Computed values

compound; symmetry; case; method; volume per atom [Å^3/atom]; observed
YScN2; C2; +1% biaxial strain in the (010) plane; r2SCAN meta-GGA; 13.3; -
Pb2CdI6; P-31m; -; rev-vdW-DF2; 40.7; -
RbK2P; Pm-3m; -; DFT (PBEsol); 39.0; -
B19 PtV; -; -; PET-OMat-S (machine-learned potential); 14.3; PtV (P4/mmm): volume = 14.08 Å³/atom (diffraction)